hexagonal LuLaRu6Si4 (space group P6/mmm), at 4.5 GPa | PET-OMAD-S (machine-learned potential) | mean atomic volume 15.5 Å³/atom
orthorhombic Tb2Co3P5 (space group Ibam) | PBE | cell parameter a 9.199 Å | unit cell dimension b 10.69 Å | lattice constant c 5.878 Å
tetragonal La7Fe2Zn (space group P4/mbm) | PBE | mean atomic volume 28.6 Å³/atom
AgInTe2 (space group R3m) | r²SCAN | DOS within ~0.2 eV of EF 0.429 states/eV per atom | avg. Fermi velocity vF 6.197 10⁵ m/s
hexagonal ScNbFe4 (space group P-6m2), at 2.5 GPa | revPBE | DOS within ~0.4 eV of EF 1.002 states/eV per atom | spin polarization P close to the Fermi level -2.54 % | maximum site-projected spin moment 1.791 Bohr magnetons
cubic LaTiO3 (space group Pm-3m), at 3 GPa | PBEsol | mean atomic volume 11.8 Å³/atom; vs experiment: LaTiO3 (Pm-3m) at ambient pressure: volume 12.05 Å³/atom (diffraction)
trigonal WMo3S4Se4 (space group P3m1), -3% uniaxial strain along [11-20] | PBE+D3(BJ) | mean atomic volume 18.1 Å³/atom
Ba8NBi4F (space group C2/m), +0.5% uniaxial strain along [001] | AM05 | strain energy 0.167 meV/atom | uniaxial stress (tension positive) 0.274 GPa
TaMoRu2Co2 (space group Imm2) | WC | magnetic moment per atom 0.13 Bohr magnetons per atom
orthorhombic LiFeNO4 (space group Pnma) | MACE-MPA-0 (machine-learned potential) (remark: not the ground state) | G_VRH 41.12 GPa | E_VRH 108.3 GPa
PbSnI6 (space group R3), -0.8% uniaxial strain along [11-20] | PBEsol+D3 | me* 0.96 mₑ
Cd3Hg3S5Se (space group P3m1) | Stillinger-Weber (force field) | minimum optical phonon frequency ω_min at the Γ point (imaginary modes negative) 31.80 1/cm
orthorhombic Ca2Ni3O5 (space group Immm) | PBE+U | mean atomic volume 11.6 Å³/atom
trigonal CaCd2P2 (space group P-3m1) | PBEsol (remark: doubtful) | static dielectric constant ε0 22.0
orthorhombic FeCoPtMn (space group Pmmm) | SevenNet-0 (machine-learned potential) (remark: not the ground state) | formation energy per atom -0.08 eV/atom
trigonal Rb2V4O7 (space group P-31m) | PBE+U | mean atomic volume 13.8 Å³/atom
SbNbC2, freestanding sheet, -2.4% uniaxial strain in its plane, at right angles to a shortest lattice vector | PBE+SOC (remark: doubtful) | electron affinity (EA) 5.12 eV
monoclinic Ti4V3N7 (space group C2/m) | LDA | computed band gap Eg 0.00 eV
orthorhombic MgSnO2 (space group Imma), -2.4% uniaxial strain along [010] | LAK | me* 0.98 mₑ
tetragonal Sr2TiCoO6 (space group P4/mmm) | PBEsol | cell parameter a 5.374 Å | lattice constant c 3.857 Å | ρ 5.636 g/cc | average nearest-neighbor distance 2.048 Å | shortest Sr–neighbor distance in the first coordination shell 2.687 Å | d_max from Sr to its first coordination shell 2.708 Å
In2TeSe (space group R3m) | vdW-DF-C09 | computed band gap Eg 0.00 eV
orthorhombic SrScSn2Si2 (space group Amm2), -1% biaxial strain in the (001) plane | PBEsol | d_max from Sn to its first coordination shell 3.595 Å | lattice strain perpendicular to the (001) planes 0.880 %
Ba2FeTaO6 (space group P4/mmm) | LAK | mean atomic volume 13.8 Å³/atom
rhombohedral Fe2S3 (space group R-3c), +0.8% biaxial strain in the (0001) plane | PBE | strain energy 1.341 meV/atom | average in-plane stress (σxx + σyy)/2 (tensile > 0) 2.208 GPa